{"compound": "(1 0 0)-oriented ordered CdSe₀.₄Te₀.₆ surface", "space_group": "#44", "system": "9.0 Å thick film", "method": "HSE", "electron affinity (EA) [eV]": 3.79}
{"compound": "Ge₂SbTeSe₂", "space_group": "#6", "method": "HSE", "remark": "doubtful: it includes the strain energy of another functional's geometry", "alloy formation enthalpy from the P21/m parent compounds Ge₂SbSe₃ and Ge₂SbTe₃ [meV/atom]": 13.94}
{"compound": "In4Ga2P5As", "space_group": "Cm", "system": "neutral P vacancy (site 3 of 5), 36-atom cell, from the pure elements", "method": "HSE", "remark": "doubtful: it includes the strain energy of another functional's geometry", "defect formation energy [eV]": 2.70}
{"compound": "(112̄0)-oriented HfNbCSn surface", "space_group": "#164", "system": "8.2 Å thick film", "method": "GGA-PBEsol", "surface energy per unit area [J/m^2]": 2.29}
{"compound": "Zr₂Ti₃NbN₆", "space_group": "#156", "system": "point defect Sn_Zr (site 1 of 2), 1/8 substitution", "method": "r²SCAN", "density of electronic states g(E) within roughly 0.4 eV on either side of the Fermi level [states/eV per atom]": 0.382}
{"compound": "Sc5Si6", "space_group": "P2/m", "system": "Zr substituting for Sc (site 2 of 3), 1 in 20", "method": "HSE", "remark": "doubtful: it includes the strain energy of another functional's geometry", "substitution energy [eV]": -0.26}
{"compound": "Sr₃CaFe₄O₁₂", "space_group": "#123", "system": "point defect Zn_Fe, 1/8 substitution", "method": "r²SCAN", "lattice parameter a [Å]": 5.389, "c [Å]": 7.634, "mean dopant–neighbour distance over the 6 closest atoms [Å]": 2.019, "volumetric strain based on volume per atom [%]": 0.420}
{"compound": "Cs₂PbSn₂Te₄", "space_group": "#12", "method": "PBEsol+D3", "computed band gap Eg [eV]": 0.64}
{"compound": "Sr₂HfSnO₆", "space_group": "#14", "system": "point defect Sn_Sr×, 40 atoms per supercell, pure elements as reference", "method": "GGA-PBEsol", "defect formation energy [eV]": 4.61}
{"compound": "(0 0 1)-oriented Ti₅MnIr₆ surface", "space_group": "#10", "system": "19.8 Å thick film", "method": "HISS", "remark": "not the ground state", "density of electronic states g(E) within roughly 0.2 eV on either side of the Fermi level [states/eV per atom]": 0.331, "spin polarisation near the Fermi level [%]": -18.17, "maximum spin magnetic moment on a single atom [μ_B]": 4.317}
{"compound": "Hf₅Te₄", "space_group": "#87", "system": "point defect S_Te, 1/12 substitution", "method": "GGA-PBEsol", "substitution energy [eV]": -0.95}
{"compound": "HfTiInAl", "space_group": "#99", "system": "point defect V_Al×, 32-site supercell", "method": "r²SCAN", "average nearest-neighbor outward relaxation at the defect site [Å]": -0.015, "displacement d_max of the most displaced host atom [Å]": 0.078}
{"compound": "MgPb₃TeS₂Se", "space_group": "#1", "method": "MACE-MPA-0 (machine-learned potential)", "bulk elastic modulus [GPa]": 22}
{"compound": "Ta₃Mo", "space_group": "#225", "system": "point defect Mo_Ta× (next to 4 Mo and 4 Ta), 32-site supercell", "method": "r²SCAN", "density of electronic states g(E) within roughly 0.4 eV on either side of the Fermi level [states/eV per atom]": 1.033}
{"compound": "MgCdHg₆Se₈", "space_group": "#38", "system": "point defect V_Se× (next to 1 Cd and 3 Hg), 32-site supercell", "method": "PBE0", "computed widest band gap in the vicinity of the Fermi level [eV]": 1.574, "computed HOMO-LUMO gap [eV]": 1.574}
{"compound": "Fe₃Al₂Si₃", "space_group": "#2", "system": "point defect Te_Al (13-fold site), 1/8 substitution", "method": "DFT-LDA", "net spin magnetisation per cell [μ_B]": 3, "maximum spin magnetic moment on a single atom [μ_B]": 0.562}
{"compound": "pyrite-type GeN2", "space_group": "Pa-3", "system": "(110) surface, 5.0 Å film", "method": "r²SCAN", "surface energy per unit area [J/m^2]": 2.58}
{"compound": "HfMoN₂", "space_group": "#187", "system": "point defect V_Hf×, 32-site supercell", "method": "r²SCAN", "density of electronic states g(E) within roughly 0.4 eV on either side of the Fermi level [states/eV per atom]": 0.333}
{"compound": "(1 0 0)-oriented Ta₅Mo surface", "space_group": "#12", "system": "19.6 Å thick film", "method": "DFT-LDA", "density of electronic states g(E) within roughly 0.2 eV on either side of the Fermi level [states/eV per atom]": 1.037}
{"compound": "(1 0 0)-oriented Rb₂AgPS₄ surface", "space_group": "#2", "system": "11.5 Å thick film", "method": "HSEsol", "computed Eg^dir [eV]": 3.434, "observed": "bulk Rb2AgPS4 (P-1): band gap = 2.6 eV (298 K, diffuse reflectance)"}
{"compound": "LuAG (lutetium aluminum garnet)", "method": "MS2", "remark": "doubtful: it includes the strain energy of another functional's geometry", "E_form [eV/atom]": -3.46}
{"compound": "BaMgAsH", "space_group": "#156", "method": "GGA-PBEsol", "atomic volume [Å³ per atom]": 21.4}
{"compound": "Pb₃Sn₂SeTe₄", "space_group": "#8", "system": "point defect V_Pb× (site 2 of 3), 30-site supercell", "method": "r²SCAN", "average nearest-neighbor outward relaxation at the defect site [Å]": 0.096, "displacement d_max of the most displaced host atom [Å]": 0.183}
{"compound": "(1 0 0)-oriented Ga₂BAs₂Sb surface", "space_group": "#44", "system": "3.9 Å thick film", "method": "HSEsol+SOC", "remark": "doubtful: it includes the strain energy of another functional's geometry", "surface energy per unit area [J/m^2]": 0.65}